compound  space group  system  theory  remark  result  experiment
rutile HfO2  P42/mnm  -  GLLB-SC  -  computed minimum direct energy gap 7.085 eV  HfO2 (monoclinic, P21/c): smallest direct gap 5.61 eV (powder, 300 K, diffuse reflectance)
AgZn2InSe4  I-42m, #121  -  SevenNet-0 (machine-learned potential)  -  minimum optical phonon frequency ω_min at the Γ point (imaginary modes negative) 41.10 1/cm  -
Mg2Zn3O5  Imm2  +1.2% biaxial strain in the (010) plane  MACE-MPA-0 (machine-learned potential)  -  E_strain 2.384 meV/atom; mean biaxial stress (tension positive) 2.556 GPa  -
GaB5N5P  Cm  -  PET-MAD-S 1.6+D3(BJ) (machine-learned potential)  -  incompressibility 79 GPa  -
Pb2HfSnO6  P4/mmm, #123  -  r²SCAN+rVV10  doubtful: it includes the strain energy of another functional's geometry  E_form -2.32 eV per atom  -
VNBr  Cmmm, #65  under 6 GPa  DFT-PBE  -  near-Fermi-level density of states (DOS, window half-width ≈ 0.2 eV) 0.417 states/eV per atom; spin polarisation near the Fermi level 57.66 %; maximum local spin moment 0.729 μ_B  -
WMnCo2P2  Pmn2_1, #31  under biaxial strain of +2% in the (100) plane  DFT-PBEsol  -  volume per atom 11.6 Å³/atom  -
CdHgS2  P3m1, #156  P3m1 ordering, 50% unlike pairs  Stillinger-Weber (force field)  -  energy relative to the P3m1 ordering with 33% unlike pairs 0.000 meV/atom  -
CoNiTi2O6  R3, #146  under +4.5% shear between [1-100] and [11-20]  DFT-PBE  -  maximum local spin moment 2.537 μ_B; E_strain 4.514 meV/atom; tangential stress 3.123 GPa  -
anatase titania  -  input structure in space group C2/c  MACE-MPA-0 (machine-learned potential)  -  E − E_anatase 0.000 meV/atom  -
Li3PS2Se2  P21  -  PET-OMAD-S (machine-learned potential)  -  Hill-averaged shear modulus GH 10.15 GPa; polycrystalline Young's modulus (Hill) 26.78 GPa; maximum zone-centre phonon frequency ω_max of the modelled cell 550.1 1/cm; energy relative to the ordered Fmm2 structure 6.194 meV/atom; νH 0.320; longitudinal wave speed cL in a polycrystal 3.736 km s⁻¹  -
bismuth(III) sulfide  -  two-dimensional (2D) nanosheet, under an in-plane biaxial strain of +1%  DFT-PBEsol  without LO-TO splitting  highest optical phonon frequency at Γ 287 1/cm  -
Si2CGe  R3m, #160  +4.5% biaxial (0001) strain at constant perpendicular cell length  DFT-PBE  -  mean nearest-neighbour distance 2.103 Å; shortest C–X distance (X in the first shell) 1.922 Å; longest C bond length in the first coordination shell 2.240 Å  -
Ti5C2N3  I4/mmm, #139  under biaxial strain of -0.5% in the (110) plane  DFT-PBEsol  -  volume per atom 9.4 Å³/atom  -
hexagonal gadolinia  -  uniaxial [0001] strain of +0.8%  DFT-PBE  -  computed E_gap 2.93 eV  unstrained Gd2O3 (bixbyite, Ia-3): band gap 5.3 eV
MgSiAs2O8  Amm2, #38  uniaxial [010] strain of -1%  DFT (r2SCAN)  -  E_strain 1.204 meV/atom; uniaxial stress (+ tensile, − compressive) -3.107 GPa  -